DFT results

Crystal; Symmetry; System; Functional; Remark; Result; experiment
c-BP; -; -; DFT (PBE); -; bulk modulus 162 GPa; bulk modulus = 173 GPa (zinc blende, elastic measurements)
cubic ordered Mg0.75Zn0.25Te; P-43m, cubic; -; DFT (PBEsol); -; "shear modulus (Hill average) 13.63 GPa; Young's modulus (Hill average) 36.69 GPa; highest zone-centre vibration of the computed cell 273.6 cm⁻¹; energy of mixing from ZnTe and MgTe in the F-43m structure 13.32 meV/atom; Poisson's ratio (Hill average) 0.346; longitudinal speed of sound in a polycrystal 3.702 km/s"; -
AlB2-type ZrB2; P6/mmm; -; DFT-LDA; -; "elastic constant C33 470.9 GPa; elastic constant C44 275.7 GPa; Poisson's ratio (Hill average) 0.136; longitudinal speed of sound in a polycrystal 9.710 km/s; transverse speed of sound in a polycrystal 6.301 km/s; elastic Debye temperature 958.3 K"; C33 = 436.1 GPa (single crystal, 300 K), C44 = 248 GPa (hexagonal), Poisson's ratio = 0.144 (AlB2 type), Debye temperature = 585 K
tetragonal BGeLiO4; I-4, tetragonal; +1.6% biaxial strain in the (001) plane; HSE06@PBE; -; theoretical band gap 6.62 eV; -
defect chalcopyrite Al2HgTe4; -; -; HSE06@PBE; -; theoretical smallest direct gap 1.921 eV; -
LaCuAs2; P4/nmm; -; DFT-LDA; -; theoretical band gap 0.00 eV; -
rhombohedral aluminum tantalum carbide (AlTaC2); R-3m, rhombohedral; -; r2SCAN meta-GGA; -; "density of states within about 0.2 eV of the Fermi level 0.135 states/eV per atom; Drude plasma energy (mean over directions) 4.604 eV; Drude plasma energy (in the basal plane) 4.703 eV; Drude plasma energy (along c) 4.401 eV; resistivity times mean free path, ρλ (mean over directions) 18.71 10⁻¹⁶ Ω m²; resistivity times mean free path, ρλ (in the basal plane) 17.93 10⁻¹⁶ Ω m²"; -
cubic magnesium nickel antimonide (MgNi2Sb); Fm-3m, cubic; -; DFT (PBEsol); -; bulk modulus 128 GPa; -
rock salt LaTe; -; -; DFT (PBEsol); -; volume 32.6 Å³ per atom; volume = 32.91 Å³/atom (diffraction)
rhombohedral yttrium indium nitride (YInN2); R-3m, rhombohedral; -; DFT (PBEsol); -; electron effective mass 0.34 electron masses; -
osbornite (NTi); -; -; DFT (PBEsol); -; "lattice constant a 4.206 Å; density 5.524 g/cm³; mean distance to the nearest neighbour 2.103 Å; mean distance from Ti to its 6 nearest neighbours 2.103 Å"; a = 4.234 Å (rock salt (B1), powder, X-ray diffraction), density = 5.43 g/cm³ (theoretical (fully dense) value)
rhombohedral aluminum hydride (AlH3); R-3c, rhombohedral; at 4.5 GPa; DFT (PBE); -; volume 7.7 Å³ per atom; AlH3 (Pnnm) at ambient pressure: volume = 9.52 Å³/atom (293 K, diffraction)
MoCo2Al; P4/mmm; -; DFT (PBEsol); -; formation energy -0.32 eV per atom; -
2H-AlN; -; -1.5% biaxial strain in the (0001) plane; AM05; -; electron effective mass 0.31 electron masses; -
cubic W; Im-3m, cubic; +2% biaxial strain in the (111) plane; GFN1-xTB (tight binding); -; volume 17.6 Å³ per atom; unstrained W (Im-3m): volume = 15.85 Å³/atom (diffraction)
hexagonal scandium gold germanide (ScAuGe); P63mc, hexagonal; -; DFT (PBEsol); -; volume 18.2 Å³ per atom; volume = 18.34 Å³/atom (diffraction)
AlBP2; P3m1; -; DFT (PBE); without LO-TO splitting; highest zone-center phonon 685 cm⁻¹; -
rhombohedral molybdenum tantalum carbide (MoTaC2); R3m, rhombohedral; -; r2SCAN+SOC; -; formation energy 0.08 eV per atom; -
hexagonal aluminum hafnium carbide (AlHfC2); P-6m2, hexagonal; -; DFT (PBEsol); -; "Drude plasma energy (along c) 7.594 eV; resistivity times mean free path, ρλ (mean over directions) 9.117 10⁻¹⁶ Ω m²; resistivity times mean free path, ρλ (in the basal plane) 20.44 10⁻¹⁶ Ω m²; resistivity times mean free path, ρλ (along c) 4.325 10⁻¹⁶ Ω m²; Poisson's ratio (Hill average) 0.334; longitudinal speed of sound in a polycrystal 5.882 km/s"; -
orthorhombic hafnium tin oxide (Hf3SnO8); Immm, orthorhombic; -; DFT (PBEsol); -; bulk modulus 218 GPa; -
4H-SZn; -; -; BLYP; -; electron effective mass 0.18 electron masses; SZn (hexagonal (C6v)): electron mass = 0.28 m_e (single crystal)
zinc-blende GaP; F-43m; at 1.5 GPa; GFN1-xTB (tight binding); -; volume 22.1 Å³ per atom; GaP (F-43m) at ambient pressure: volume = 20.24 Å³/atom (diffraction)
orthorhombic intermetallic Sr2Sn; Pnma, orthorhombic; -; PBE0@PBE; -; theoretical band gap 0.89 eV; -
fcc Cu; -; -2.25% biaxial strain in the (001) plane, other dimensions held; DFT (PBEsol); -; "resistivity from phonons at 300 K (in the basal plane) 1.475 μΩ cm; resistivity from phonons at 300 K (along c) 1.470 μΩ cm; electron-phonon coupling constant λ 0.108; electrons' mean free path at 300 K 44.46 nm"; "unstrained Cu (Fm-3m): resistivity = 1.673 μΩ cm (293 K), electron–phonon coupling constant = 0.08 (femtosecond pump-probe reflectivity); unstrained Cu (fcc, Fm-3m): resistivity = 1.71 μΩ cm (300 K)"
orthorhombic intermetallic Mo2IrCu; Pmm2, orthorhombic; -; PET-OMat-S (machine-learned potential); -; volume 14.5 Å³ per atom; -
bcc Re; -; -; DFT (PBEsol); -; "density of states within about 0.2 eV of the Fermi level 0.991 states/eV per atom; mean Fermi velocity 7.701 10⁵ m/s; Drude plasma energy (mean over directions) 11.05 eV; resistivity times mean free path, ρλ (mean over directions) 3.518 10⁻¹⁶ Ω m²; energy relative to the hcp structure 324.2 meV/atom"; -
tetragonal ordered Sn0.5Si0.5O2; I-4, tetragonal; -; MACE-MPA-0 (machine-learned potential); -; formation energy -2.22 eV per atom; -
TiTaCo6; P-6m2; -; DFT (PBE); -; volume 11.7 Å³ per atom; -
wurtzite ZnO; P63mc; +1.5% biaxial strain in the (0001) plane; DFT-LDA; -; "hole mass (harmonic mean over directions) 0.499 m_e; energy relative to the unstrained cell 3.413 meV/atom; mean in-plane stress, positive in tension 3.229 GPa"; unstrained ZnO (wurtzite, P63mc): hole mass = 0.59 m_e
trigonal ordered Mg0.5Zn0.5O; P3m1, trigonal; +1.5% uniaxial strain along [0001]; PET-OMAD-S (machine-learned potential); -; volume 11.9 Å³ per atom; -
AlB2-type B2Y; -; -; WC; -; theoretical band gap 0.00 eV; band gap = 0 eV (metallic, no gap)
zinc blende CdTe; -; -1.2% biaxial strain in the (001) plane; DFT (PBEsol); -; bulk modulus 43 GPa; unstrained CdTe (zincblende, F-43m): bulk modulus = 42.4 GPa